Formula	Symmetry	System	Method	Remark	Result	expt.
Ti3Mo2Si3	P63/mcm	interstitial He	r2SCAN	-	binding energy of a single interstitial He atom -2.25 eV; volume change on inserting one He atom 3.8 Å3; total magnetic moment of the cell with one extra He atom relative to the pristine cell 0.00 μ_B	-
LuMoO4Cl	P-1	-	r2SCAN	-	electron polaron level depth (E_CBM − ε_pol) 2.05 eV; EST (electron) 0.74 eV; Mo-centered electron polaron level depth 2.05 eV	-
β-TaON(110) surface	P21/c	-	r2SCAN+rVV10	-	surface energy σ 2.17 J m⁻²	-
Li2PdF4	P21/c	interstitial H	the study of a defect (r2SCAN+rVV10, against HSE06's band edges)	-	defect formation energy E_f (EF at midgap, most favorable chemical potentials) 2.02 eV	-
HfNi2Si2(103) surface	I4/mmm	-	RPBE	-	RPBE adsorption energy of H -0.07 eV; energy of adsorption of CO (GGA-RPBE) -1.21 eV; H adsorption energy minus CO adsorption energy (RPBE) 1.15 eV	-
Zr2Ni	I4/mmm	-	r2SCAN	-	magnetic moment per atom 0.00 μB per atom	-
2H-CdI2	-	-	r2SCAN+rVV10	-	cell volume per atom 35.9 A^3/atom	CdI2 (P3m1): volume 35.45 Å³/atom (diffraction)
Zn4SiPo6	C222	-	HSE06	-	calculated smallest valence-to-conduction band separation at the same k-point 0.80 eV	-
CsAlTiO4	F-43m	-	HSE06	-	calculated smallest valence-to-conduction band separation at the same k-point 6.04 eV	-
tetragonal BaO2	I4/mmm	-	HSE06	-	calculated band gap 3.82 eV	-
Mg2B2O5	P-1	ion: Mg, by: vacancy	the learned potential PET-MAD (on structures that it relaxed and DFT didn't)	-	Em for Mg vacancy migration (ML potential) 1.07 eV	-
ZrGeTe	P4/nmm	NM calculation	r2SCAN+rVV10	-	cell volume per atom 22.8 A^3/atom	ZrGeTe (P4/nmm): volume 21.42 Å³/atom (diffraction)
⅔ CN + ⅓ Sb on the Si face of 3C-SiC(111) at +2.5% strain	-	-	VASP (PBE)	-	reaction energy for surface grafting 0.324 eV per site; ionisation potential 8.91 eV; surface electron affinity 7.70 eV	-
InP: InP with 2 C and 2 O added, and 1 In and 1 P removed, in charge state −2, structure a9d00f	-	-	our DFT code (PBEsol)	-	net change in energy since the start 2.43 eV	-
ZnTe–35% CdTe solid solution with 10^17 cm⁻³ As doping, grown at 900 °C (anion share 0)	-	-	HSE (33% exact exchange) defect energies in mass action	-	log10 of the free hole concentration p in cm⁻³ 16.94; log10 of the solid solubility limit in atoms/cm³ 19.36; thermodynamic supersaturation -1.01 eV	-
CaZrTeO6	P312	-	DD-r2SCANH with spin-orbit coupling	-	calculated band gap 5.97 eV	-
MgZn2S3	Cmc21	-	HSE06	-	calculated smallest valence-to-conduction band separation at the same k-point 3.88 eV	-
SnO grown at 400 °C (anion share 1) with Li at a doping level of 10^17.5 cm⁻³	-	-	VASP (PBEsol)	-	log10 of the free hole concentration p in cm⁻³ 19.35; thermal ionisation energy of the acceptor 0.0606 eV; log10 of the solid solubility limit in atoms/cm³ 18.94; thermodynamic supersaturation -0.209 eV	-
Cs4Au7Sn2(01-15) surface	R-3m	-	PBE	perhaps lowered by a distortion	surface energy σ 0.26 J m⁻²	-
AcIr	Cmcm	no spin	r2SCAN+rVV10	-	cell volume per atom 25.9 A^3/atom	-
Hf2Ge3Te	Cmcm	-	r2SCAN+rVV10	-	theoretical density 9.61 g/cm³; energy relative to the most stable decomposition products -2 meV/atom; cohesive energy 5.33 eV per atom; DOS at the Fermi level 0.21 per eV per atom	-
AgAl5S8	F-43m	-	r2SCAN+rVV10	-	formation enthalpy -1.14 eV per atom	-
CsYZnSe3(010) surface	Cmcm	-	r2SCAN+rVV10	-	surface energy σ 0.38 J m⁻²	-
ordered Hf0.5Ti0.5NiP	Pmn21	face: (1 2 0)	PET-OMat, on slabs that it relaxed and DFT didn't	-	Wulff-averaged surface energy from slabs optimized solely with a machine-learned force field 1.64 J m⁻²; area fraction of the dominant facet family in the Wulff shape (slabs relaxed by MLIP only) 40 %; equilibrium morphology flatness (slabs optimized with a machine-learning force field alone) 1.04; elongation of the equilibrium crystal habit, based on surface slabs optimised with a machine-learned potential alone 1.08; Wulff shape sphericity from slabs relaxed only with a machine-learned potential 0.93; {120} area fraction of the Wulff shape (slabs relaxed by MLIP only) 40 %	-
silicon containing 10^16 Al atoms/cm³ and 10^18.1 Sn atoms/cm³ as grown in a 10^−3.5 bar hydrogen ambient at 850 °C	-	-	VASP (PBEsol with hybrid band edges)	-	log10 of the free hole concentration p in cm⁻³ 16.00; thermal ionisation energy of the acceptor 0.0327 eV; log10 of the solid solubility limit in atoms/cm³ 18.74; thermodynamic supersaturation -0.389 eV	-
Dy4Te3S4	C2/m	H_i	r2SCAN, against HSE06's band edges	4f levels left out	depth of the deepest CTL from the closest band edge 0.97 eV; EC − ED 0.97 eV; interstitial hydrogen acceptor energy EA − EV 1.14 eV	-
NaLaTi2O6	Pmn21	-	r2SCAN	-	theoretical density 5.09 g/cm³; energy relative to the most stable decomposition products -1 meV/atom; cohesive energy 6.46 eV per atom	-
Pt(111) with a lattice strain of −0.4%	-	-	RPBE	-	min. ΔEex with the 2nd layer 0.00 eV; deviation of OH above the scaling line 0.24 eV	-
Eu2Ni3Sb4	P-4m2	-	r2SCAN	-	magnetic moment per atom 0.00 μB per atom	-
Pb2MoO5	C2/m	Tl_Pb	r2SCAN, against HSE06's band edges	-	EC − ED 2.51 eV; acceptor ionisation energy (EA − EV) 1.27 eV; depth of the deepest CTL from the closest band edge 1.27 eV	-
ordered Mg0.5Cd0.5Ag	Fm-3m	-	PBE	-	magnetic moment per atom 0.00 μB per atom	-
Cs2YbI2F2(001) surface	I4/mmm	-	r2SCAN+rVV10	-	E_vac − E_VBM 2.89 eV	-